crystal & symmetry & case & method & remark & result & expt. \\
\hline
Ni5AgIn6 & Pmmm & - & revTPSS & - & electronic density of states near the Fermi level (within about 0.4 eV) 0.493 states/eV per atom & - \\
AuAlTe2 & P3m1 & (11-20)-oriented surface, 8.8 Å film & LDA & - & calculated direct band gap 1.163 eV & - \\
ordered In0.8Ga0.2Sb & R3m & - & GGA-PBE & - & unit cell dimension a 4.636 angstrom; c lattice constant 56.78 angstrom & - \\
AlAs & - & thin (001)-oriented layer, about 8 Å thick & GGA-PBE & - & electronic density of states near the Fermi level (within about 0.2 eV) 0.528 states/eV per atom & - \\
Co2FeAl & Fm-3m & (110) surface, 4.0 Å film & GGA-PBE & doubtful: it includes the strain energy of another functional's geometry & surface energy σ 2.2 J/m² & - \\
2H-WS2 & - & 2D sheet, 2 layers & rev-vdW-DF2 & - & cleavage energy E_cl 0.4 J/m² & - \\
TaP2 & C2/m & - & GGA-PBEsol & - & unit cell dimension a 8.826 angstrom; lattice parameter b 3.249 angstrom; c lattice constant 7.471 angstrom; ρ_calc 8.631 g cm⁻³; mean nearest-neighbour (NN) spacing 2.445 angstrom; cell angle beta (conventional cell) 119.2 degrees & a = 8.869, b = 3.269, c = 7.499 Å (single crystal, single-crystal X-ray diffraction, on the paper's own axes), density = 8.41 g/cm³ (NbAs2 type) \\
GeS2 & Ibam & In dopant on a Ge site, under -2.4% of biaxial strain in the (001) plane, 1 in 12 & LDA & doubtful: the run may have ended in a false, metastable or unconverged electronic or spin state & total spin magnetic moment of the cell 0.154 μB; maximum spin magnetic moment on a single atom 0.032 μB & - \\
rhombohedral InSe & - & 2D sheet, 3 layers & PBE+D3(BJ) & - & CBM depth below vacuum 4.7 eV & InSe (layered, R3m): electron affinity = 4.45 eV (few layers) \\
ordered Ge0.625Si0.375 & P3m1 & neutral H interstitial, 32-atom cell & GGA-PBEsol & doubtful & total spin magnetic moment of the cell 0.081 μB; maximum spin magnetic moment on a single atom 0.003 μB & - \\
W2MoS4Se2 & Cm & - & PET-MAD-S 1.6+D3(BJ) (machine-learned potential) & - & lowest Γ-point phonon frequency excluding acoustic modes (imaginary reported as negative) 103.0 cm⁻¹ & - \\
MoO3-II & P21/m & sheet, 1 layer & r²SCAN & - & calculated band-gap energy 2.0 eV & bulk MoO3 (Pnma): band gap = 2.8 eV (powder, diffuse reflectance) \\